| compound | symmetry | system | method | remark | result | experimental value |
|---|---|---|---|---|---|---|
| Cd8SSeTe6 | Pmm2 | +0.5% biaxial strain in the (100) plane | DFT (PBE) | - | maximum first-shell bond length around selenium 2.717 Å; out-of-plane strain ε⊥ for the (100) orientation -0.428 % | - |
| alpha-GeTe | - | - | HSE06 hybrid DFT | - | calculated energy band gap 0.83 eV | optical gap = 0.8 eV (crystalline, approximate absorption edge, probably Burstein-shifted above the true gap) |
| PbCdMgGeO6 | R3, no. 146 | - | DFT (PBEsol) | - | me* 0.19 m₀ | - |
| AuCu2 | P63/mmc, no. 194 | at 6 GPa | DFT (PBEsol) | doubtful | mass per unit volume 13.63 g/cm^3 | - |
| wurtzite GeC | P63mc, no. 186 | - | DFT (PBE) | - | ΔE (vs. Cm phase) -330.8 meV atom⁻¹ | - |
| CoPdSe2 | R-3m, no. 166 | -1.2% biaxial strain in the (0001) plane | DFT (PBE) | - | unit-cell parameter a 3.349 Å; lattice constant c 22.57 Å; mass per unit volume 7.346 g/cm^3; ⟨dNN⟩ 2.370 Å; minimum first-shell coordination distance d_min of Pd 2.419 Å; maximum first-shell bond length around palladium 2.419 Å | - |
| CdKSb | P4/nmm, no. 129 | -2% biaxial strain in the (001) plane | PET-MAD-S 1.6 (machine-learned potential) | - | energy difference ΔE with respect to the unstrained lattice 3.766 meV atom⁻¹; mean biaxial stress (tension positive) -0.990 GPa | - |
| ilmenite NiTiO3 | R-3 | -1.2% biaxial strain in the (0001) plane | rigid-ion Morse (force field) | - | cell volume per atom 10.2 Å³ per atom | unstrained NiTiO3 (R-3): volume = 10.11 Å³/atom (diffraction) |
| Ti2WHfO8 | Cmmm, no. 65 | - | LAK | - | net magnetization 0.17 μB/atom | - |
| Cu4OS | P-43m, no. 215 | +2% uniaxial strain along [111] | GW (G₀W₀@LDA) | - | calculated energy band gap 1.72 eV | - |
| Y3Fe5GeO14 | P3 | - | r2SCAN meta-GGA | - | calculated lowest unoccupied minus highest occupied band energy on the Brillouin-zone sampling grid (can exceed the band gap, 0 if smaller than 0.1 eV) 1.45 eV | - |
| Si2GeN4 | P21/m | - | GFN1-xTB (tight binding) | - | calculated direct gap Eg,dir 3.884 eV | - |